Simulation summary

Crystal	Symmetry	System	Functional	Remark	Volume [Å³/atom]	lab value
L12 InLa3	-	+2% isotropic strain within the (110) plane	MACE-MPA-0 (machine-learned potential)	-	33.6	unstrained InLa3 (Pm-3m): volume 32.88 Å³/atom (diffraction)
ordered PtGe0.25Si0.75	Pm	+1% isotropic strain within the (001) plane	DFT (PBE)	-	15.9	-
Al6Ti2Mo	C222	-	SCAN	-	16.0	-
Zn2AuMn	P4/mmm	-	PET-OMat-S (machine-learned potential)	-	14.9	-
ZrSc2PbO6	R32	P = 12 GPa	PET-OMAD-S (machine-learned potential)	-	11.7	-
Zr3AlN	Cmcm	-1% biaxial strain in the (001) plane	DFT (PBE)	-	17.3	-
Ga2YBN4	Pm	-	PET-OMAD-S (machine-learned potential)	-	11.1	-
ordered In0.25Ga0.75Te	P3m1	-	PBE+D3(BJ)	-	31.2	-
PbB2GeO6	R-3	-	SevenNet-0 (machine-learned potential)	-	11.4	-
ordered Cd0.5Hg0.5S0.875Se0.125	Pm	-	SevenNet-0 (machine-learned potential)	-	27.1	-
In2S3	Cc	-	MACE-MPA-0+D3(BJ) (machine-learned potential)	-	25.0	In2S3 (R-3c): volume 21.83 Å³/atom (diffraction)
CsCu2Br3	Cmcm	-	SevenNet-0+D3(BJ) (machine-learned potential)	doubtful: it relaxed to a cell whose proportions differ from the given one's by over 8%	27.9	volume 29.52 Å³/atom (diffraction)